DFT results

Within DFT-HSE06, CuHg<sub>2</sub>GaS<sub>4</sub> (copper mercury gallium sulfide) (Pmn2<sub>1</sub>, orthorhombic) is found to have a calculated band gap of 1.07 eV.

Within r2SCAN+rVV10, ScRe<sub>2</sub>O<sub>6</sub> (scandium rhenium oxide) (P2<sub>1</sub>/c, monoclinic) is found to have a calculated band gap of 0.00 eV.

Ca<sub>3</sub>Bi<sub>2</sub>O<sub>7</sub> (calcium bismuth oxide) (Cmc2<sub>1</sub>, orthorhombic) was studied in DFT-r2SCAN, where its cell volume per atom equals 14.8 Å³/atom.

Within DFT-r2SCAN, a neon interstitial in Pd-Au compound Pd<sub>7</sub>Au<sub>5</sub> (C2/m, monoclinic) is found to have an E<sub>bind</sub> (single Ne interstitial) of -4.72 eV, a partial atomic volume of a single added Ne atom of 22.2 Å^3 and a change in total magnetic moment of the cell on adding one Ne atom of 0.00 Bohr magnetons.

CaFe2O4-type BaHo<sub>2</sub>O<sub>4</sub> was studied in DFT-HSE06 (remark: without spin-orbit coupling), where its minimum direct CB1–CB2 splitting near the CBM (HSE06, up to 5 eV) equals 0.47 eV.

CoGaGe (cobalt gallium germanide) (P2<sub>1</sub>/m, monoclinic) was studied in DFT-r2SCAN, where its cell volume per atom equals 14.5 Å³/atom.

The (001) surface of calcium-ferrite-type CaGa2O4 (Pnma) was studied in DFT-r2SCAN, where its surface energy σ equals 1.31 J m⁻².

Within band alignment in G0W0 (on r2SCAN's bands), a (312)-oriented ordered Cd<sub>0.8</sub>Zn<sub>0.2</sub>Te surface (I-4, tetragonal) is found to have an ionization energy (G0W0) of 6.29 eV and an electron affinity χ of the lowest-energy surface from G_0W_0 of 4.39 eV.

Within r2SCAN+rVV10, a (201)-oriented CaSbS<sub>2</sub>Br surface (Pnma, orthorhombic) (remark: perhaps lowered by a distortion) is found to have a surface energy σ of 0.36 J m⁻².

Within DFT-HSE06, calcium molybdate (C2/m, monoclinic) is found to have a calculated E<sub>g</sub> (direct) of 5.67 eV, a calculated E<sub>gap</sub> with SO coupling of 5.67 eV, a theoretical density of 3.28 g/cc and an E<sub>hull</sub> (compound itself excluded from the hull) of 25 meV per atom. Measurements on CaMoO4 (I41/a) find a band gap of 3.87 eV (powder, optical band gap). Measurements on CaMoO4 (tetragonal scheelite, I41/a) find a band gap of 3.79 eV (powder, UV-vis diffuse reflectance). Measurements on CaMoO4 (tetragonal, I41/a) find a density of 4.255 g/cm³ (X-ray density).

kotulskite (palladium monotelluride) (P6<sub>3</sub>/mmc, hexagonal) (compare: mixture) was studied in LDA against the same mixture relaxed again, where its LDA energy relative to the mixture of competing phases equals 4 meV per atom.

The (11-2) surface of VSe2I2 (C2/m) was studied in r2SCAN+rVV10, where its surface energy σ equals 0.18 J m⁻².

Mg<sub>7</sub>ReO<sub>6</sub>(O<sub>2</sub>)<sub>5</sub> (P1, triclinic) was studied in DFT-r2SCAN, where its shear modulus μ equals 70 GPa and its tensile modulus equals 175 GPa.

Within r2SCAN+rVV10, Cs2InCl5 (P4/mmm) is found to have a theoretical density of 3.36 g/cc, an E<sub>hull</sub> (compound itself excluded from the hull) of 25 meV per atom and a cohesion energy of 3.32 eV/atom.

Within DFT-HSE06, Li2In2SiS6 (Cc) is found to have a calculated E<sub>g</sub> (direct) of 3.26 eV and a calculated E<sub>gap</sub> with SO coupling of 3.26 eV. As measured, Li2In2SiS6 (Cc) has a band gap of 3.61 eV.

Within DFT-HSE06, MoSb2O6 (C2/m) is found to have a calculated band gap of 2.48 eV.

Ti<sub>3</sub>P (titanium phosphide) (P4<sub>2</sub>/n, tetragonal) was studied in DFT-r2SCAN, where its theoretical density equals 4.72 g/cc, its E<sub>hull</sub> (compound itself excluded from the hull) equals -53 meV per atom, its cohesion energy equals 5.29 eV/atom and its N(E<sub>F</sub>) equals 0.61 per eV per atom. When it is measured, the density is 4.64 g/cm³ (X-ray).

The (010) surface of Cu2V6O15 (P-1) was studied in DFT-r2SCAN, where its r²SCAN adsorption energy E<sub>ads</sub> of molecularly adsorbed H<sub>2</sub> equals -0.20 eV.

Within DFT-r2SCAN, CdAlSbS (R3m, rhombohedral) is found to have a cell volume per atom of 27.3 Å³/atom.

Mg<sub>3</sub>MoO<sub>6</sub> (magnesium molybdenum oxide) (R3, rhombohedral) was studied in G0W0 from r2SCAN (with r2SCAN's spin-orbit coupling added), where its calculated G0W0+SOC direct band gap equals 4.64 eV and its calculated difference between the direct and fundamental band gaps (G0W0+SOC) equals 0.16 eV.

Within r2SCAN+rVV10, Ca<sub>5</sub>Sb<sub>3</sub> (calcium antimonide) (P6<sub>3</sub>/mcm, hexagonal) is found to have an equilibrium crystal shape (ECS) elongation of 1, a flatness of the equilibrium crystal shape of 1.29, a dominant facet family's share of the equilibrium crystal shape (ECS) area of 31 %, an average surface energy γ<sub>avg</sub> of the Wulff particle of 0.758 J m⁻², a formation energy of a 5-nanometer particle of -1.005 eV/atom and a sphericity of the equilibrium crystal shape of 0.95.

a (110)-oriented BaCuAgBiSb surface (P4/nmm, tetragonal) was studied in RPBE (remark: relaxed again to a volume 8% larger than its try's), where its RPBE adsorption energy of H equals 0.28 eV, its RPBE adsorption energy of S equals -0.81 eV and its RPBE adsorption energy difference E<sub>ads</sub>(H) − E<sub>ads</sub>(S) equals 1.08 eV.

Within DFT-HSE06, Al<sub>2</sub>BiAs (aluminum bismuth arsenide) (I-42d, tetragonal) is found to have a calculated band gap of 1.40 eV.

AuInI<sub>4</sub> (gold indium iodide) (C2/c, monoclinic) was studied in r2SCAN+rVV10, where its formation energy per atom equals -0.36 eV/atom.